First-principles data

Task: estimate the GGA-PBEsol result for bcc Ag.
Answer: V/N 16.7 Å³ per atom
In the lab, Ag (Fm-3m) shows a volume of 17.05 Å³/atom (293 K, diffraction).

Q: What does GGA-PBEsol give for InGa3Al4 (space group Pm)?
A: The V/N is 18.0 Å³ per atom.

Task: estimate the GGA-PBE result for CsCl-type BeCo.
Answer: V/N 8.8 Å³ per atom
When BeCo (Pm-3m) is measured, the volume is 8.85 Å³/atom (diffraction).

Q: What does PET-OMat-S (machine-learned potential) give for Ge2SeS3 (space group C2)?
A: The V/N is 26.7 Å³ per atom.